Calculated properties

## Mg2HfSnO6 in R3
r2SCAN meta-GGA results
volume: 11.3 Å³ per atom

## Sn2GeS3 in P-3m1
AM05 results
volume: 22.6 Å³ per atom

## Sc5InN6 in P2/m
GGA-PBE results
volume: 11.8 Å³ per atom

## Ga4N3P in P-6m2
DFT-LDA results
volume: 16.7 Å³ per atom

## cubic Laves phase NbCo2
PET-MAD-S 1.6 (machine-learned potential) results
volume: 12.4 Å³ per atom
expt.: volume 12.95 Å³/atom (diffraction)

## VSiC2 in P63mc
GGA-PBE results
volume: 11.1 Å³ per atom

## TaNbN2 in P-6
GGA-PBEsol results
volume: 11.2 Å³ per atom

## PdCoSi4 in P4/mmm
PET-OMat-S (machine-learned potential) results
volume: 14.3 Å³ per atom